First-principles data

BeHgMg2Te4 (beryllium mercury magnesium telluride) (R3m, no. 160) | DFT-PBEsol (remark: without LO-TO splitting) | ω_max(Γ): 453 1/cm
La2Y2PSbBi2 (P2/m, no. 10), (100) biaxial strain, ε∥ = +2.4%, ε⊥ = 0 | DFT-r2SCAN (remark: without LO-TO splitting) | ω_max(Γ): 202 1/cm
Ga2GeS (I-42d, no. 122), external pressure of 4 GPa | DFT-HSE06 (remark: without LO-TO splitting) | ω_max(Γ): 316 1/cm
Ta-W compound Ta3W2 (I4/mmm, no. 139) | EAM (force field) (remark: without LO-TO splitting) | ω_max(Γ): 164 1/cm
PbZnSn2Sb4 (I-4), at 4.5 GPa | DFT-r2SCAN (remark: without LO-TO splitting) | ω_max(Γ): 202 1/cm
TaW (P4/nmm) | DFT-r2SCAN (remark: without LO-TO splitting) | ω_max(Γ): 204 1/cm
Zn2As2O7 (C2/m, no. 12), keeping the Mn2As2O7 lattice | PET-OMat-S (machine-learned potential) (remark: without LO-TO splitting) | ω_max(Γ): 887 1/cm
CuPN2 (I-42d, no. 122), (110) biaxial strain, ε∥ = -2.4%, ε⊥ = 0 | r²SCAN+D3(BJ) (remark: without LO-TO splitting) | ω_max(Γ): 1078 1/cm
W2MoGeC4 (P3m1, no. 156) | DFT-r2SCAN (remark: without LO-TO splitting) | ω_max(Γ): 723 1/cm
hexagonal-diamond Ge (P63/mmc, no. 194), +4.5% shear, axes [0001] and [11-20] | GFN1-xTB (tight binding) (remark: without LO-TO splitting) | ω_max(Γ): 234 1/cm; vs experiment: unstrained Ge (4-layer polytype, P63/mmc): highest zone-centre phonon 299 cm⁻¹ (powder, Raman)
TiTa2Nb3 (P4/mmm) | DFT-PBEsol (remark: without LO-TO splitting) | ω_max(Γ): 209 1/cm
KAu (Fm-3m) | DFT-PBEsol (remark: without LO-TO splitting) | ω_max(Γ): 98 1/cm
Zr-Au-Zn compound ZrAuZn2 (P4/mmm, no. 123) | DFT-HSE06 (remark: without LO-TO splitting) | ω_max(Γ): 219 1/cm
YGaH6 (yttrium gallium hydride) (R-3m, no. 166) | PET-MAD-S 1.6 (machine-learned potential) (remark: without LO-TO splitting) | ω_max(Γ): 1632 1/cm
Cd4SnS4Te (R3m, no. 160) | PET-OMat-S (machine-learned potential) (remark: without LO-TO splitting) | ω_max(Γ): 233 1/cm
Hg4Se3Te (Pmm2, no. 25) | DFT-PBEsol (remark: without LO-TO splitting) | ω_max(Γ): 168 1/cm
hexagonal La2O3, +3.6% shear, axes [1-100] and [0001] | DFT-r2SCAN (remark: without LO-TO splitting) | ω_max(Γ): 444 1/cm; vs experiment: unstrained La2O3 (P-3m1): highest zone-centre phonon 408 cm⁻¹ (single crystal, Raman spectroscopy)
TaPd2Zn (P4/mmm) | DFT-HSE06 (remark: without LO-TO splitting) | ω_max(Γ): 201 1/cm
Ta-Nb-W-Ru compound Ta2NbWRu2 (Cmmm, no. 65), -1.5% uniaxial strain parallel to [001] | PET-OMAD-S (machine-learned potential) (remark: without LO-TO splitting) | ω_max(Γ): 231 1/cm
LiCa2PSe (P4/mmm), -4.5% biaxial strain in the (001) plane | DFT-r2SCAN (remark: without LO-TO splitting) | ω_max(Γ): 698 1/cm
K2PoI6 (I4/m, no. 87) | DFT-PBEsol (remark: without LO-TO splitting) | ω_max(Γ): 141 1/cm
Li2Ga (Cmcm) | DFT-HSE06 (remark: without LO-TO splitting) | ω_max(Γ): 413 1/cm
CsRbCa2As2 (cesium rubidium calcium arsenide) (P4mm, no. 99) | DFT-PBEsol (remark: without LO-TO splitting) | ω_max(Γ): 219 1/cm
Ti-W-Cu compound Ti5WCu2 (I4/mmm, no. 139) | DFT-PBEsol (remark: without LO-TO splitting) | ω_max(Γ): 262 1/cm
BaCa3O4 (barium calcium oxide) (P4/mmm, no. 123) | SevenNet-l3i5+D3(BJ) (machine-learned potential) (remark: without LO-TO splitting) | ω_max(Γ): 480 1/cm
Cu3AsSe4 (P-43m, no. 215) | PET-OMat-S (machine-learned potential) (remark: without LO-TO splitting) | ω_max(Γ): 202 1/cm
InAl3As4 (indium aluminum arsenide) (Pmm2, no. 25) | DFT-PBEsol (remark: without LO-TO splitting) | ω_max(Γ): 369 1/cm
CdInAlSe3Te (P1) | DFT-PBEsol (remark: without LO-TO splitting) | ω_max(Γ): 355 1/cm
InAl3P3Sb (Pmm2, no. 25), (001) in-plane biaxial strain of -1.5% | DFT-HSE06 (remark: without LO-TO splitting) | ω_max(Γ): 445 1/cm
ZrSiC2 (P3m1), at 10 GPa | SOGGA11 (remark: without LO-TO splitting) | ω_max(Γ): 825 1/cm
Ba3PdAs4 (barium palladium arsenide) (Immm, no. 71) | PET-OMAD-S (machine-learned potential) (remark: without LO-TO splitting) | ω_max(Γ): 232 1/cm
Ni2B (nickel boride) (I4/mcm, no. 140), external pressure of 4.5 GPa | PET-MAD-S 1.6 (machine-learned potential) (remark: without LO-TO splitting) | ω_max(Γ): 501 1/cm